Ni(IO3)2·4H2O (P21/c): calculated and measured properties

Volume: calculated: r²SCAN+rVV10 10.19 Å³/atom | lab: 10.75 Å³/atom (diffraction)